First-principles data

We ran HSE on Ba2AgLiTe2F2 (P-4m2, no. 115) ([001], [100] shear strain component = +2.25%) and found that its theoretical direct band gap is 2.927 eV, its median photon energy hν for optical transitions is 5.828 eV, its E_strain is 1.060 meV/atom and its stress in shear is 0.598 GPa.
When Cd4Zn2Se5Te (P3m1) is calculated with PBE0, the theoretical direct band gap is 1.409 eV.
We ran r²SCAN on AgAlTiO4 (I-4, no. 82) and found that its theoretical direct band gap is 1.601 eV.
We ran LDA on MgHgZnSe3 (Imm2, no. 44) and found that its theoretical direct band gap is 0.727 eV.
We ran r²SCAN on ScCsSe2 (R-3m, no. 166) and found that its theoretical direct band gap is 2.399 eV.
When Fr3RbAu4 (Pmmm, no. 47) is calculated with HSE, the theoretical direct band gap is 1.037 eV and the orientationally averaged effective hole mass (harmonic average) is 0.223 mₑ.
We ran HSE06+D3 on Ga5H9 (I4mm, no. 107) (at 0.5 gigapascals) and found that its theoretical direct band gap is 3.344 eV and its median photon energy hν for optical transitions is 6.314 eV.
We ran HSE on chalcopyrite-type ZnGeP2 (-1.5% (110) biaxial strain, out-of-plane dimension fixed) and found that its theoretical direct band gap is 1.927 eV, its orientationally averaged effective hole mass (harmonic average) is 0.248 mₑ, its E_strain is 5.960 meV/atom and its mean biaxial stress (tension positive) is -3.256 GPa. When unstrained ZnGeP2 (I-42d) is measured, the hole mass is 0.5 m_e (260 to 430 K, transport). When unstrained ZnGeP2 (chalcopyrite, I-42d) is measured, the smallest direct gap is 2.37 eV (298 K).
When CaPb3Ge2O8 (C2) (+1% uniaxial strain along [010], other dimensions held) is calculated with r2SCAN+SOC, the theoretical direct band gap is 3.157 eV.
We ran GW (G₀W₀@r2SCAN) on ordered AgAl0.5Ga0.5S2 (I-42m, no. 121) and found that its theoretical direct band gap is 2.378 eV.
When PbMg2ZnTe4 (Pmm2, no. 25) (same cell size and shape as HgMg2ZnTe4) is calculated with GGA-PBEsol, the theoretical direct band gap is 1.245 eV.
When LiAlSe2 (I-42d, no. 122) (ε_[100] = -2.4%, uniaxial) is calculated with TASK, the theoretical direct band gap is 4.704 eV. Experiment gives unstrained LiAlSe2 (Pna21) a band gap of 3.6 eV (powder, optical band gap).
When Sc3GaSe3S3 (R3, no. 146) (same cell size and shape as Sc3InSe3S3) is calculated with MS0, the theoretical direct band gap is 1.760 eV.
When ordered Mg0.5Zn0.5S0.5Se0.5 (Pm, no. 6) (under biaxial strain of -1.6% in the (001) plane) is calculated with GW (G₀W₀@r2SCAN), the theoretical direct band gap is 3.609 eV.
We ran HISS on BaCaPb (P4/nmm, no. 129) and found that its theoretical direct band gap is 0.782 eV, its orientationally averaged effective hole mass (harmonic average) is 0.438 mₑ, its shear modulus (VRH average) is 17.24 GPa, its VRH-averaged elastic modulus E is 42.55 GPa, its C11 is 54.86 GPa and its C12 is 5.20 GPa.
When Ga5Al3Te3Se5 (P3m1) (at 1 GPa) is calculated with GW (G₀W₀@r2SCAN), the theoretical direct band gap is 1.729 eV.
When ScHI2 (R3m) (+3% shear strain between [1-100] and [0001]) is calculated with HSE03, the theoretical direct band gap is 3.121 eV and the orientationally averaged effective hole mass (harmonic average) is 0.853 mₑ.
When HfZrSnO6 (I4mm, no. 107) is calculated with sX-LDA, the theoretical direct band gap is 3.223 eV.
When CaCdNb4O12 (C2/m, no. 12) ([010] axis strained by -1.5%, remaining dimensions unchanged) is calculated with MS-B86bl, the theoretical direct band gap is 3.650 eV.
We ran HSE on ordered AgAl0.5Ga0.5O2 (P2/m, no. 10) and found that its theoretical direct band gap is 2.457 eV.
When a sheet of SnSe is calculated with LDA, the theoretical direct band gap is 0.648 eV.
When Bi2WO6 (Aea2, no. 41) (under biaxial strain of -4.5% in the (001) plane) is calculated with SCAN, the theoretical direct band gap is 2.350 eV.
When Sn4SiCGe4 (P1, no. 1) (at 4 gigapascals) is calculated with r²SCAN, the theoretical direct band gap is 0.422 eV.
We ran HSE on Ge2H12Al2N2 (P21/c) and found that its theoretical direct band gap is 4.471 eV and its orientationally averaged effective hole mass (harmonic average) is 1.437 mₑ.